According to HSE06, stannite Cu₂CdSiTe₄ in I4̄2m has an average volume per atom of 28.3 Å³/atom.
According to HSE06, silicon disulfide in P3₂21 (under an applied pressure of 3 GPa) has an average volume per atom of 20.2 Å³/atom. When SiS2 (I-42d) at ambient pressure is measured, the volume is 21.34 Å³/atom (diffraction).
According to r2SCAN, Si₇C in Pmm2 (-2.4% uniaxial strain parallel to [010]) has an average volume per atom of 17.0 Å³/atom.
According to rMS-RPBEl, CdIn₂SiO₆ in R3 has an average volume per atom of 11.9 Å³/atom.
According to LDA, Ba₃ZnN₂O in P4/mmm has an average volume per atom of 20.9 Å³/atom.
According to rVV10, Li₂Bi₂O₂SSe in P4mm has an average volume per atom of 17.7 Å³/atom.
According to HSE06, CuZnAs in P63mc (+2.4% biaxial strain in the (11-20) plane) has an average volume per atom of 18.7 Å³/atom.
At the r2SCAN-L level, LaRuRhP₂ in I4̄m2 shows an average volume per atom of 18.0 Å³/atom.
At the PBEsol level, Ga₇As₃Sb₄ in R3m shows an average volume per atom of 26.0 Å³/atom.
At the PET-MAD-S 1.6 (machine-learned potential) level, AlB2 in P6/mmm shows an average volume per atom of 8.4 Å³/atom.
According to PBEsol, Cd₂SnSiAs₄ in I4̄ has an average volume per atom of 25.8 Å³/atom.
According to rVV10, N in P-1 has an average volume per atom of 19.2 Å³/atom.